Simulation summary

At the TM level, cubic ScHgZnAl (#216) shows a ΔE_f of -0.2 eV per atom. At the HISS level, rhombohedral ordered In0.75Ga0.25P0.75Sb0.25 (#160) shows a computed smallest direct gap of 1.164 eV and a directional harmonic mean hole mass ⟨1/m_h*⟩⁻¹ of 0.183 m_0. According to r2SCAN, MoPt3Zn2 (P4/mmm) has a density of states within about 0.2 eV of the Fermi energy of 0.436 states/eV per atom. At the PBEsol level, orthorhombic Mn2GaSi (#71) shows a net magnetization of 1.0 μ_B/atom. According to r2SCAN, cubic Sr2LuAsO6 (#225) has a maximum zone-centre phonon frequency ω_max of the modelled cell of 815.5 cm^-1. At the HISS level, antiperovskite Sc3InN (#221) shows a cell volume per atom of 18 Å^3/atom. Experiment gives it a volume of 17.60 Å³/atom (diffraction). According to MACE-MPA-0 (machine-learned potential), hexagonal ordered Mg0.75Cd0.25B2 (#191) has an elastic stiffness constant C44 of 45.52 GPa, a maximum zone-centre phonon frequency ω_max of the modelled cell of 698.5 cm^-1, an isotropic Poisson ratio (VRH) of 0.276, a speed of sound (longitudinal, polycrystalline) of 8.632 km/s, a transverse sound velocity v_t of the polycrystalline aggregate of 4.799 km/s and a θ_D from elastic constants of 743.7 K. According to LDA, orthorhombic MgSnPAs (#24) has a directional harmonic mean hole mass ⟨1/m_h*⟩⁻¹ of 0.200 m_0. According to DD-r2SCANH, tetragonal RbPbI3 (#140) (same cell size and shape as CsPbI3) has a computed smallest direct gap of 2.865 eV. According to MACE-MPA-0 (machine-learned potential), hexagonal Ga2S3 (P61) (+1% biaxial strain in the (0001) plane) has an energy difference ΔE with respect to the unstrained lattice of 0.895 meV/atom and a mean in-plane stress σ_∥ (positive = tensile) of 0.600 GPa. According to LDA, orthorhombic ordered Rb0.5Cs0.5O3 (#65) (remark: doubtful: it includes the strain energy of another functional's geometry) has a ΔE_f of -0.9 eV per atom. At the HSE12s+SOC level, trigonal ZnGeSb (#164) shows a cell volume per atom of 28 Å^3/atom. At the HSE06 level, orthorhombic YWO4 (#65) shows a cell volume per atom of 13 Å^3/atom. At the vdW-DF-cx level, rhombohedral ordered ZnIn1.5Ga0.5O4 (#166) (remark: doubtful: it includes the strain energy of another functional's geometry) shows a ΔE_f of -1.7 eV per atom. At the PBEsol level, rhombohedral SbP3 (#155) (same cell size and shape as AsP3) shows a density of states within about 0.2 eV of the Fermi energy of 0.447 states/eV per atom and a Fermi velocity averaged over the Fermi surface of 5.970 10⁵ m/s. At the HSE06 level, VRhGe (F-43m) shows an elastic stiffness constant C44 of 86.12 GPa, an isotropic Poisson ratio (VRH) of 0.339, a speed of sound (longitudinal, polycrystalline) of 6.007 km/s, a transverse sound velocity v_t of the polycrystalline aggregate of 2.962 km/s and a θ_D from elastic constants of 395.1 K.